Simulation summary

r²SCAN+rVV10 gives monoclinic CsKPtSTe2 (P21/m, monoclinic) a calculated density of 5.45 g/cm3 and an atomization energy per atom of 3.53 eV atom⁻¹. r2SCAN gives B9C3N8 (Pm) a magnetic moment per atom of 0.00 μB/atom. In the lab, InSb (F-43m) shows a density of 5.775 g/cm³ (298 K) and a cohesive energy of 523 kJ/mol, or 2.71 eV per atom (enthalpy of atomization). r²SCAN+rVV10 gives rhombohedral indium antimonide (InSb) (R-3m, rhombohedral) a calculated density of 5.79 g/cm3, a decomposition energy (negative if stable) of 109 meV/atom, an atomization energy per atom of 2.81 eV atom⁻¹ and a density of states at the Fermi level of 0.39 per eV per atom. r²SCAN+U, scaled to measurement gives orthorhombic CaF4O4SSr2 (Pmma, orthorhombic) a r²SCAN+U emission energy E_em of Mn²⁺ of 2.27 eV. In the lab, BaHgS2 (Pmc21) shows a volume of 27.86 Å³/atom (296 K, diffraction). r²SCAN+rVV10 gives orthorhombic BaHgS2 (Pmc21, orthorhombic) a volume of 27.8 Å3/atom. r2SCAN gives hexagonal Ga4S3Se (P63/mmc, hexagonal) a ΔH_f of -0.75 eV atom⁻¹. r²SCAN+rVV10 predicts that orthorhombic AsLa3S6Sc2 (Cmc21, orthorhombic) has a ΔH_f of -2.22 eV atom⁻¹. r²SCAN+rVV10 gives orthorhombic B12O25Zn8 (Amm2, orthorhombic) a calculated density of 4.33 g/cm3, a decomposition energy (negative if stable) of 16 meV/atom and an atomization energy per atom of 5.86 eV atom⁻¹. r²SCAN+U predicts that FeVSi2O6 (Pbca) has a bulk modulus K of 101 GPa. r²SCAN+rVV10 predicts that the (010) surface of orthorhombic Cd2Cl6Ru (Pnnm, orthorhombic) has an E_surf of 0.47 J m-2. r2SCAN predicts that the (123) surface of InAlCl4 (I41/a) (remark: perhaps lowered by a distortion) has an E_surf of 0.09 J m-2. r2SCAN predicts that orthorhombic Cu3Sb2Te3 (Pmmn, orthorhombic) has a calculated density of 6.18 g/cm3, a decomposition energy (negative if stable) of 0 meV/atom, an atomization energy per atom of 3.03 eV atom⁻¹ and a density of states at the Fermi level of 0.28 per eV per atom. r2SCAN predicts that trigonal Au2B4NbTi2 (P-3m1, trigonal) has a magnetic moment per atom of 0.00 μB/atom. r2SCAN gives the (100) surface of tetragonal HfO12Sr4Ti3 (I41/a, tetragonal) an E_surf of 1.26 J m-2. In experiments on MoSe4W (alloy, P63/mmc), the smallest direct gap is 1.6 eV (80 K, reflectance). HSE06 predicts that monoclinic MoSe4W (Pm, monoclinic) has a theoretical smallest direct band-gap energy E_g,dir of 1.82 eV. r²SCAN+rVV10 predicts that monoclinic Ag2Au4Pt3 (C2/m, monoclinic) has a ΔH_f of -0.04 eV atom⁻¹.